DFT results

Ti3Pd5 (space group P4/mmm), (110) biaxial strain, ε∥ = +1.6%, ε⊥ = 0 / HSE12s / elastic strain energy 9.559 meV/atom / mean in-plane stress σ∥ (positive = tensile) 5.982 GPa
Mg5Pd (space group P-62m) / PET-MAD-S 1.6 (machine-learned potential) (remark: without LO-TO splitting) / highest phonon wavenumber at q = 0 (without LO–TO splitting) 302 cm^-1
CdMg4S4Se (space group I-4m2), under biaxial strain of -4.5% in the (110) plane / r2SCAN+D4 / volume 22.8 Å3/atom
ScSi2 (space group Cmcm) / PBEsol / volume 16.2 Å3/atom; vs experimental value: ScSi2 (P6/mmm): volume 15.02 Å³/atom (diffraction)
Ta5NbCd3Ag (space group Amm2) / PBEsol / density of states N(E) averaged over approximately EF ± 0.4 eV 0.550 states/eV per atom / modulus of rigidity (Hill average) 64.98 GPa / Young's modulus (Voigt–Reuss–Hill average) 168.6 GPa / maximum phonon frequency at Γ (simulation cell) 238.8 cm^-1 / mixing energy relative to Ta6Cd3Ag and Nb6Cd3Ag in the Amm2 structure 1.873 meV/atom / Poisson's ratio (Hill) 0.297
Mg4ZnSe5 (space group R-3m) / r²SCAN / E_form -1.27 eV atom⁻¹
Bi2SO6 (space group C2/c) / RS-DDH / theoretical direct gap Eg,dir 4.755 eV
A15 Mo3Sn (space group Pm-3n), -3% biaxial strain in the (001) plane, other dimensions held / PBEsol (remark: without LO-TO splitting) / highest phonon wavenumber at q = 0 (without LO–TO splitting) 284 cm^-1
Pd2FeAu (space group P4/mmm) / PBEsol+SOC / net spin moment 0.90 μB/atom
SnGe2 (space group P-3m1) / GFN1-xTB (tight binding) / volume 27.0 Å3/atom
CsBrCl2 (space group R-3m) / PBEsol / volume 32.1 Å3/atom
In3Al3P5As (space group Cm) / PBEsol (remark: without LO-TO splitting) / highest phonon wavenumber at q = 0 (without LO–TO splitting) 430 cm^-1
Ta2Si (space group I4/mcm), under biaxial strain of -1.5% in the (001) plane / r²SCAN / softest optical mode frequency at q = 0 (negative if unstable) 97.56 cm^-1
In4AlP4As (space group I-4m2), at a pressure of 1 GPa / HSE06 / theoretical bandgap 1.59 eV
HgBe3Se4 (space group P-43m) / PET-OMat-S (machine-learned potential) / volume 20.4 Å3/atom
InS (space group R3m), under biaxial strain of -2.4% in the (0001) plane / BEEF-vdW / volume 28.2 Å3/atom; vs experimental value: unstrained InS (Pnnm): volume 23.29 Å³/atom (diffraction)